SrCd₂Sb₂ (strontium cadmium antimonide) (space group P-3m1, trigonal) was studied in r2SCAN+rVV10, corrected for spin-orbit coupling, where its formation enthalpy equals -0.64 eV/atom.
Within DFT-r2SCAN, lacunar spinel GaV₄Se₈ (space group F-43m, cubic) is found to have a formation enthalpy of -0.92 eV/atom.
Within DFT (LDA), CrCl₂ (chromium chloride) (space group Pnnm, orthorhombic) (remark: in its own antiferromagnetic order) is found to have a magnetic moment of 0.00 μB per atom.
rock-salt SrO was studied in r2SCAN+D3, where its formation enthalpy equals -3.05 eV/atom. Experimentally, SrO (Fm-3m) has a formation enthalpy of -592 kJ/mol (298 K, Kubaschewski thermochemical tables).
CaC2-type LaC₂ was studied in vdW-DF2, where its formation enthalpy equals -0.41 eV/atom. As measured, LaC2 (I4/mmm) has a formation enthalpy of -17 kcal/mol, or -0.246 eV/atom (298 K).
K₂Mo₂O₇ (potassium molybdenum oxide) (space group P-1, triclinic) was studied in RPBE (remark: it relaxed far from the starting structure; of the electrons alone, at long wavelengths), where its refractive index equals 1.68 and its refractive index anisotropy (Δn) equals 0.214.
CdSb-type ZnAs was studied in MS2, where its computed electronic band gap equals 0.44 eV. Experiment gives it a band gap of 0.9 eV (diffuse reflectance).
yellow-phase CsPbI₃ (on the r2SCAN+rVV10 structure) was studied in evGW0, where its computed lowest direct bandgap equals 4.20 eV.
Ba₃Cr₂O₈ (barium chromium oxide) (space group R-3m, rhombohedral) was studied in r2SCAN0, where its unit-cell parameter a equals 5.725 angstrom and its cell length c equals 21.261 angstrom. As measured, Ba3Cr2O8 (R-3m) has a = 5.742, c = 21.387 Å (rhombohedral R-3m, hexagonal axes, 300 K, hexagonal setting, powder neutron diffraction).
Within optB86b-vdW, orthorhombic OsB₂ (space group Pmmn, orthorhombic) is found to have a cell volume per atom of 9.2 A^3/atom. Experimentally, it has a volume of 9.18 Å³/atom (diffraction).
Sr₃Cr₂O₈ (strontium chromium oxide) (space group R-3m, rhombohedral) was studied in HSEsol, where its magnetic moment equals 0.15 μB per atom. In experiments on Sr3Cr2O8 (monoclinic, orbitally ordered, C2/c), the saturation moment per atom is 0.1515 μB (single crystal, in a saturating field, 1.5 K, pulsed high-field magnetisation).
YAP (YAlO₃) was studied in DFT-PBE, where its formation enthalpy equals -3.30 eV/atom. Measurements on it find a formation enthalpy of -1813.4 kJ/mol (perovskite, 298 K).